DFT results

Task: estimate the PET-OMAD-S (machine-learned potential) result for SnCd2Ag4In [R-3m].
Answer: volume per atom 19 Å³ per atom

Q: What does DFT-PBE give for Nb2Ta2Co4Si7 [I4/mmm]?
A: The maximum atom-resolved spin moment is 0.000 μ_B.

Task: estimate the DFT-r2SCAN result for NbFePb2O6 [P4/mmm].
Answer: mean density of states in a window of roughly ±0.2 eV centred on E_F 0.109 states/eV per atom, spin polarization around the Fermi energy -43.00 % and maximum atom-resolved spin moment 4.041 μ_B
Experiment gives PbFe0.5Nb0.5O3 (alloy, rhombohedral perovskite, R3) an ordered moment of 2.55 μB (polycrystal, for Fe, 4.2 K, neutron diffraction).

Q: What does PET-MAD-S 1.6 (machine-learned potential) give for V4C3Si [P6_3/mmc]?
A: The C44 is 162.3 GPa, the ν_VRH is 0.220, the polycrystalline P-wave velocity is 8.691 km s⁻¹, the transverse sound velocity v_t of the polycrystalline aggregate is 5.210 km s⁻¹ and the θ_D from elastic constants is 793.8 K.

Q: What does rigid-ion Morse (force field) give for Zn4MgO5 [R3m]?
A: The C44 is 31.42 GPa.

Q: What does DFT-PBEsol give for PbSi3C4 [P3m1]?
A: The frequency of the lowest Γ-point optical mode (negative values denote imaginary frequencies) is 86.20 1/cm.

Task: estimate the PBE+D3(BJ) result for Sn4S5Se3 [Pm] (Pm order with 50% unlike pairs).
Answer: hole effective mass (harmonic mean over directions) 0.586 m_0

Task: estimate the DFT-r2SCAN result for Al2LuScO6 [I-42m].
Answer: volume per atom 10 Å³ per atom

Q: What does DFT-PBE give for Li2HfMoO6 [R3]?
A: The hole effective mass (harmonic mean over directions) is 2.103 m_0.

Q: What does DFT-PBEsol give for CdMgTe2 [R3m] ((0001) plane strained biaxially by +1.5%, remaining dimensions unchanged) (remark: without LO-TO splitting)?
A: The ω_max(Γ) is 240 1/cm.

Q: What does PW91 give for rock-salt BaS (under uniaxial strain of +2% in the [110] direction, other dimensions fixed) (remark: without LO-TO splitting)?
A: The ω_max(Γ) is 141 1/cm.
In the lab, unstrained BaS (Fm-3m) shows a highest zone-centre phonon of 150 cm⁻¹ (infrared reflection TO mode).

Task: estimate the PET-OMAD-S (machine-learned potential) result for SnPb [R-3m] (starting model isostructural with CuPt).
Answer: energy relative to the P4/mmm phase -93.89 meV/atom

Task: estimate the DFT-r2SCAN result for AlAgMn6C2 [P4/mmm].
Answer: net magnetic moment μ 2.0 μB/atom

Q: What does BLYP give for a two-dimensional (2D) nanosheet of MoS2 (biaxial in-plane strain ε = +2.4%)?
A: The theoretical energy gap is 0.8 eV.

Task: estimate the PET-MAD-S 1.6+D3(BJ) (machine-learned potential) result for Mo4S3Se5 [P3m1] (P3m1-type order, 30% pairs of dissimilar atoms).
Answer: volume per atom 20 Å³ per atom

Task: estimate the PET-OMAD-S (machine-learned potential) result for ScNbSn4 [F222].
Answer: B_0 91 GPa

Task: estimate the DFT (LDA) result for MnVTa2 [P2/m].
Answer: volume per atom 14 Å³ per atom

Task: estimate the DFT-PBE result for Ni2CoFe [Pmm2].
Answer: cell parameter a 3.541 angstrom, unit cell dimension b 3.547 angstrom, c-axis length 7.084 angstrom, theoretical density 8.666 g/cc and average nearest-neighbor distance ⟨d_NN⟩ 2.492 angstrom

Task: estimate the PET-OMat-S (machine-learned potential) result for Zr2GeSiS2 [P-4m2] ((001)-plane biaxial strain: +1.6%).
Answer: elastic strain energy 7.098 meV/atom and mean biaxial stress (tension positive) 4.013 GPa

Task: estimate the DFT-PBE result for a sheet of TaWS4 (+4.5% uniaxial strain along a shortest lattice vector).
Answer: mean density of states in a window of roughly ±0.2 eV centred on E_F 0.388 states/eV per atom, elastic strain energy 21.16 meV/atom and uniaxial stress (tension positive) 4.623 N/m

Q: What does DFT (LDA) give for WMoSe4 [P-6m2]?
A: The electron effective mass m* is 0.47 m_0.

Q: What does DFT-PBEsol give for Cu3NiPt2 [P-3m1] ((0001)-plane biaxial strain: +1%)?
A: The net magnetic moment μ is 0.2 μB/atom.

Q: What does PET-OMAD-S (machine-learned potential) give for TaW3 [Pm-3n] (-2% biaxial strain in the (110) plane)?
A: The elastic strain energy is 17.83 meV/atom and the mean biaxial stress (tension positive) is -8.996 GPa.

Q: What does DFT-PBE give for a two-dimensional (2D) nanosheet of Hf4SeS7 (remark: doubtful)?
A: The ionization potential (IP) is 6.2 eV.